Computed values

| Formula | Symmetry | System | Theory | Remark | Calculated E_gap [eV] | observed |
|---|---|---|---|---|---|---|
| caesium auride (CsAu) | Pm-3m, no. 221 | - | rev-vdW-DF2 | - | 1.01 | band gap = 2.5 eV |
| MgBeSnPbAs4 | C2, no. 5 | - | evGW0@r2SCAN | doubtful | 0.43 | - |
| Sc6AsN5 | P31m | - | HSE | - | 2.74 | - |
| RhCo3Ni2Pt6 | I4/mmm, no. 139 | - | HSE | - | 0.00 | - |
| ordered Cd0.125Hg0.375Zn0.5Se | P3m1, no. 156 | +1.6% biaxial (10-10) strain at constant perpendicular cell length | LDA | - | 0.00 | - |
| C4Cl4S3 | P-1, no. 2 | at 1.5 GPa | TASK | - | 2.12 | - |
| Hg3ZnSe2Te2 | R3m | - | HSE | - | 0.00 | - |
| KV2S2O | P4/mmm, no. 123 | - | HSE | - | 0.00 | - |